- FeB-type titanium monosilicide, (001) surface, t_film = 5.0 Å: DFT (PBEsol) (remark: doubtful: it includes the strain energy of another functional's geometry) γ_surf 2.63 J m-2
- InN (indium mononitride) [No. 216]: hybrid DFT (HSE06) calculated minimum vertical band gap 0.404 eV; vs observed: band gap = 0.61 eV (zincblende, direct)
- ordered Mo0.5W0.5Se0.5Te1.5 [No. 25]: PET-OMat-S (machine-learned potential) (remark: doubtful: it includes the strain energy of another functional's geometry) Mo2SeTe3–W2SeTe3 mixing energy (Pmm2 endmembers as reference) -3.613 meV atom⁻¹
- ceria (CeO2) [Fm-3m], Cl substituting for O, 1 in 16: SevenNet-l3i5 (machine-learned potential) ΔE_sub 3.22 eV
- NbSe2 (niobium(IV) selenide) [No. 194]: PET-OMAD-S (machine-learned potential) (remark: doubtful: it includes the strain energy of another functional's geometry) ΔEf -0.89 eV per atom
- Si2CGe [No. 122], (110) surface, t_film = 3.5 Å: DFT (r2SCAN) calculated bandgap 0.88 eV
- SnTiSe [No. 156], (11-20) surface, t_film = 6.7 Å: DFT (r2SCAN) conduction band minimum below the vacuum level 4.37 eV
- WSSe [P-6m2], Nb substituting for W (next to 6 S), 1 in 8: PBE+D3(BJ) ΔE_sub -0.99 eV
- BiSbS3 [Cm]: PBE+D3(BJ) lattice parameter along the a axis 14.26 Å, b 3.851 Å, lattice constant c 8.864 Å, crystal density 5.843 g/cm3, mean nearest-neighbour (NN) spacing 2.570 Å, conventional-cell β 94.14 degrees
- rhombohedral elemental bismuth [No. 166], (11-20) surface, t_film = 9.2 Å: optB88-vdW (remark: doubtful) average DOS within approximately ±0.2 eV of the Fermi level 0.206 states/eV per atom
- Ga7P4Sb3 [R3]: DFT (PBE) VRH shear modulus G 39.91 GPa, Young's modulus E in the Hill approximation 98.10 GPa, single-crystal elastic constant C11 119.3 GPa, single-crystal elastic constant C12 34.06 GPa, single-crystal elastic constant C13 27.10 GPa, single-crystal elastic constant C33 128.1 GPa
- ordered Sn0.5Ge0.5SSe [No. 6], 2D sheet, number of layers: 1: PBE+D3(BJ) (remark: doubtful) ionization potential (IP) 6.08 eV
- VSnH [P-6m2]: DFT (PBEsol) (remark: without LO-TO splitting) highest phonon wavenumber at q = 0 (without LO–TO splitting) 1173 cm-1
- 1T-titanium(IV) telluride, 2D sheet, number of layers: 1: r²SCAN+D3(BJ)-ATM+SOC average DOS within approximately ±0.2 eV of the Fermi level 0.441 states/eV per atom
- AlAsO4 [P3121]: MACE-MPA-0 (machine-learned potential) atomic volume 14.8 Å3/atom; vs observed: volume = 13.68 Å³/atom (diffraction)
- PdSi (palladium monosilicide) [No. 198], (001) surface, t_film = 9.8 Å: DFT (PBE) average DOS within approximately ±0.2 eV of the Fermi level 0.379 states/eV per atom